First-principles data

Crystal  Symmetry  System  Theory  Result  experimental value
CuMnS2  C2/m  (11-3) surface  r2SCAN  surface energy 0.5 J/m2  -
NbO(AsO4)  P4/n  (001) surface  HSE06, as a correction to r²SCAN+rVV10  ionisation energy by HSE06 10.44 eV; electron affinity by HSE06 at the most stable face 5.70 eV  -
ordered spinel Li2NiMn3O8  -  -  r2SCAN  bulk modulus 142 GPa  -
NaIrSn2  #63  -  rev-vdW-DF2  formation energy -0.2 eV/atom  -
BaYAgSe3  Cmcm  -  r2SCAN  volume 27 Å³/atom  volume 26.36 Å³/atom (diffraction)
Bi2O2(C4O4)  C2/m  -  the RPA on parting layers (on PBEsol's orbitals, with r²SCAN+rVV10's spacing and relaxation)  exfoliation energy by the RPA 28.0 meV/Å²  -
ordered Cd0.8Zn0.2S  #160  -  r2SCAN  magnetic moment 0.0 μB/atom  -
ordered Cd0.75Zn0.25Te  #215  (110)-oriented surface  r2SCAN  surface energy 0.3 J/m2  -
MgSn2O5  #63  (110)-oriented surface  r2SCAN  surface energy 0.9 J/m2  -
Sc3Mg2Mo6In4C6  P-3c1  -  r2SCAN  shear modulus 45 GPa; Young's modulus 121 GPa  -
ZrTi8O6  P2/m  (102) surface  r2SCAN  work function 3.4 eV  -
Rb3Bi2(PO4)3  #15  -  r²SCAN with spin-orbit coupling  share of Rashba's pattern in the conduction edge's spins in r2SCAN 0.00 %; valley splitting of the valence edge in r2SCAN 0.000 meV  -